Calculated properties

Zr₃TaSn₂ in P3̄m1 by PBEsol → DOS near EF (about ±0.2 eV) 0.643 states/eV per atom
cubic double perovskite strontium aluminum niobate, uniaxial [111] strain of +1.2% by DD-RSH-CAM → theoretical bandgap energy 5.89 eV
In₅GaP₅Sb in Pmm2 by MACE-MPA-0 (machine-learned potential) → elastic Debye temperature θD 256.6 K
ordered Mg₀.₅Zn₀.₂₅Cd₀.₂₅O in P1̄ by PBEsol → atomic volume 10.4 Å^3/atom
TiPbSe in P4/nmm by HSE06 → theoretical bandgap energy 0.00 eV
MnFe7B8 in Cm by SCAN+rVV10 (remark: doubtful: it includes the strain energy of another functional's geometry) → ΔEf -0.31 eV per atom
C₄Cl₆ in R3̄m, pressure: 4.5 GPa by r²SCAN+D4 → orientationally averaged effective hole mass (harmonic average) 1.173 m0
C₄HN₅ in P2₁/c by DD-r²SCANH → theoretical smallest direct gap 6.897 eV
Pd₃Se₄ in Fd3̄m by MS2 (remark: doubtful: it includes the strain energy of another functional's geometry) → ΔEf -0.28 eV per atom
LaTlSe2 in R-3m by PET-OMat-S (machine-learned potential) → Hill-averaged shear modulus GH 18.46 GPa, modulus of elasticity (Hill average) 46.91 GPa, elastic stiffness c11 62.00 GPa, elastic stiffness c12 19.90 GPa, elastic stiffness c13 23.71 GPa, elastic stiffness c33 49.04 GPa
V₄Pd₄AgAu₃ in C2 by PBEsol+DMFT → maximum long-time d-shell magnetic moment in the paramagnetic phase 0.953 μB, maximum equal-time d-shell moment 2.250 μB, mass enhancement factor 1.749
SrSnHf₂O₆ in R3 by r2SCAN → a 5.499 Å, lattice constant c 18.00 Å, crystal density 6.969 g/cm³, average nearest-neighbor distance 2.111 Å
ordered AgSnSi₀.₅Ge₀.₅Se₄ in C2, (010) plane strained biaxially by -3%, remaining dimensions unchanged by PBEsol → DOS near EF (about ±0.4 eV) 0.358 states/eV per atom, strain-induced change in total energy 7.536 meV per atom, mean biaxial stress (tension positive) -1.547 GPa
Co4Al3Si in P4/mmm, at 5 GPa by LDA → DOS near EF (about ±0.2 eV) 0.697 states/eV per atom, spin polarization near the Fermi level 1.32 %, maximum local spin moment 0.098 μB
C₁₀H₈N₃O₆V in C2 by r²SCAN+D3(BJ) → a 9.269 Å, unit-cell parameter b 12.27 Å, lattice constant c 6.354 Å, crystal density 1.923 g/cm³, average nearest-neighbor distance 1.192 Å, interaxial angle β in the conventional cell 130.7 deg [experimental value: a = 9.349, b = 12.426, c = 6.436 Å (single crystal, 293 K, single-crystal X-ray diffraction, on the paper's own axes)]
ScMnGe in Pnma by PBEsol → magnetization M 0.00 μ_B/atom
PdAgB₂F₈ in P3̄m1 by PBEsol → atomic volume 14.2 Å^3/atom
ScTiPd in P6̄2m by PET-OMat-S (machine-learned potential) → lowest Γ-point phonon frequency excluding acoustic modes (imaginary reported as negative) 70.59 cm⁻¹
ordered Mg₀.₄Cd₀.₆S₀.₂Se₀.₈ in Imm2 by r2SCAN → theoretical smallest direct gap 1.845 eV
CoRu₂Ag in P4/mmm, at the lattice parameters of CoRu₂Cu by PBEsol+DMFT → maximum long-time d-shell magnetic moment in the paramagnetic phase 0.405 μB, maximum equal-time d-shell moment 1.559 μB, mass enhancement factor 1.468
Pb₃S₄ in Pbam by r2SCAN → median optical transition energy E_med 3.659 eV
FeGa₄Al in I4/mcm, uniaxial [110] strain of +3% by PBEsol → atomic volume 15.5 Å^3/atom
Li₂YScTe₄ in Cmmm by r2SCAN → DOS near EF (about ±0.4 eV) 0.201 states/eV per atom, ΔE vs. P2/m order 96.71 meV per atom
K2LiP in Cmcm by PET-MAD-S 1.6 (machine-learned potential) → atomic volume 28.3 Å^3/atom